Na5LiB6O12 [C2], (20-3) surface by r2SCAN => surface energy σ 0.36 J/m²
CaSb₂Te₄ [No. 166] by r²SCAN+rVV10 => G-modulus 20 GPa, Young's modulus 50 GPa
Ba(BrO₃)₂·H₂O [No. 9] by r²SCAN+rVV10 => volume 14.0 A^3/atom
Ge₂Te₃ [No. 193], spin-unpolarized by r²SCAN+rVV10 => calculated density 5.17 g/cc, cohesive energy 3.14 eV per atom
NbPbSr₂O₆ [No. 14], wavelength: 633, thickness: 10 by r²SCAN, for the best-conducting or the mean polarisation => lowest plasmon energy for the most conductive or the average polarisation 1.04 eV, photon energy at which the interband ε2 reaches 1 for the best-conducting or the mean polarization 2.20 eV
TlSe-type InTlTe₂, temperature: 300 by r²SCAN+rVV10 => phonon thermal conductivity along the c axis at 300 K from r2SCAN Boltzmann transport calculations 1.01 W/(m K); vs observed: thermal conductivity = 0.5 W/(m K) (TlSe type)
InTlSe₂ [No. 166] by r²SCAN+rVV10 => volume 26.7 A^3/atom; vs observed: InTlSe2 (I4/mcm): volume = 27.90 Å³/atom (diffraction)
AlHgCsTe₃ [No. 15], temperature: 300 by Boltzmann equation in r²SCAN => direction-averaged lattice contribution to the thermal conductivity at 300 K from Boltzmann transport theory at the r2SCAN level 0.33 W/(m K), worst-direction phonon thermal conductivity kph at 300 K (Boltzmann transport, r2SCAN) 0.17 W/(m K), lattice thermal conductivity anisotropy ratio κ_max/κ_min at 300 K (BTE, r2SCAN) 2.46, mean relative phonon linewidth at 300 K (r2SCAN) 5.9 %, r2SCAN coherence fraction κC/(κP + κC) at 300 K 38 %
Na2HgCl4 [Cmmm] by r2SCAN => r2SCAN high-frequency relative permittivity 2.95
Be₂LiCsI₃Cl₃ [No. 1] by GW (G0W0 from r²SCAN) => calculated bandgap energy 6.89 eV
OsTaP [No. 216] by r2SCAN => volume 15.7 A^3/atom
VTaCs₆Te₈ [No. 31] by r²SCAN+rVV10 => B0 14 GPa
Al₃IrTa₂ [No. 194] by PBEsol => B0 199 GPa
CuAu2TaTe4 [P31] by r2SCAN => heat of formation -0.28 eV per atom
NaK₂TeSe₂Cl(010) surface [No. 38] by r²SCAN+rVV10 => surface energy σ 0.30 J/m²
SnTl₂I₆ [No. 225] by HSE06 => calculated minimum vertical gap between the valence and conduction bands 0.60 eV
AcInBiSb [P21/m] by r2SCAN => heat of formation -0.76 eV per atom
Ir₃NiLa₂(011̄2) surface [No. 166], spin-unpolarized by r2SCAN => surface energy σ 1.54 J/m²
SmNiH3 [Cmcm], (010) surface by r2SCAN => surface energy σ 0.79 J/m²
CuN₃ [No. 141] by HSE06+D3 => calculated minimum vertical gap between the valence and conduction bands 2.71 eV, calculated density 3.33 g/cc, ΔE vs. competing phases 698 meV atom⁻¹; vs observed: CuN3 (I41/a): band gap = 4.17 eV, density = 3.34 g/cm³ (X-ray)
Mo₅N₄ [No. 166], spin-orbit: if heavy by r2SCAN => electron-phonon resistivity at 300 K along the direction of highest conductivity 33.80 μΩ-cm, ρ_max/ρ_min over crystal directions 2.18, phonon-limited resistivity at 77 K from the Ziman formula (r2SCAN, including any spin-orbit correction) 5.84 μΩ-cm, temperature coefficient of the phonon-limited resistivity at 300 K (r2SCAN, with any spin-orbit correction) 0.389 % per K, r2SCAN Drude scattering time τ of electrons at 300 K, including any SOC correction 4.6 fs, plasma energy ħω_p calculated with r2SCAN, including any SOC shift 5.08 eV
Al₄Be₆Si₈C₁₁N₄ [No. 156] by HSEsol => volume 9.2 A^3/atom
MoBO₃ [No. 15] by Boltzmann equation in r²SCAN+U (remark: without scattering by spins) => lattice thermal conductivity anisotropy κ_max/κ_min at 300 K (r2SCAN+U, BTE) 1.27, smallest principal value of the r2SCAN+U lattice thermal conductivity tensor at 300 K 31.5 W/(m K), Tr(κph)/3 at 300 K from the phonon Boltzmann equation at the r2SCAN+U level 34.48 W/(m K)
Zr₇N₆H₂ [No. 166] by r2SCAN => calculated density 7.01 g/cc, ΔE vs. competing phases 8 meV atom⁻¹, cohesive energy 6.56 eV per atom, D(EF) 0.29 per eV per atom